Q: What does optB88-vdW//rev-vdW-DF2 give for Zr₅Al₃ (#140)?
A: The formation energy is -0.38 eV per atom.
In the lab, it shows a formation enthalpy of -384 kJ/mol (Knudsen effusion).